First-principles data

In experiments on InSb (sphalerite, F-43m), the band gap is 0.18 eV (at Γ). HSE predicts that wurtzite InSb (remark: doubtful: the gap is so narrow that the bands may be crossed or inverted) has a computed smallest direct gap of 0.109 eV.
When SnO2 (P42/mnm) is measured, the volume is 11.91 Å³/atom (diffraction). r²SCAN gives alpha-PbO2-type SnO2 (Pbcn) a volume of 11.9 Å³ per atom.
In experiments on AuCl3 (P21/c), a = 6.57, b = 11.04, c = 6.44 Å (X-ray cell quoted from Acta Cryst. 11, on the paper's own axes). In experiments on AuCl3 (P21/c) at ambient pressure, the density is 4.7 g/cm³. r²SCAN+D3(BJ) predicts that AuCl3 (No. 14) (at 4 GPa) has a lattice constant a of 6.010 Å, a lattice constant b of 10.42 Å, a lattice constant c of 5.889 Å, a density of 5.756 g/cm³, a mean distance to the nearest neighbour of 2.278 Å and a shortest distance from Au to its first shell of neighbours of 2.258 Å.
GGA-PBEsol gives SrMg2InGe (No. 107) (at 1.5 GPa) a volume of 24.2 Å³ per atom.
PET-OMat-S (machine-learned potential) predicts that A15 Nb3Si (+0.8% [001] uniaxial strain) has an energy relative to the unstrained cell of 0.321 meV/atom and a uniaxial stress, positive in tension of 0.788 GPa.
PET-OMat-S (machine-learned potential) predicts that HfV6Mn2 (C2/m) has a formation energy of -0.09 eV per atom.
GGA-PBEsol predicts that Ba2TiSnO6 (Fm-3m) (-2.25% biaxial strain in the (001) plane) has a density of 6.930 g/cm³, a mean distance to the nearest neighbour of 2.127 Å, a shortest distance from Sn to its first shell of neighbours of 2.030 Å, a longest distance from Sn to its first shell of neighbours of 2.106 Å and a strain normal to the (001) plane of 1.623 %.
MACE-MPA-0 (machine-learned potential) gives Ga3Al2P2Sb3 (I-4m2) a volume of 25.8 Å³ per atom.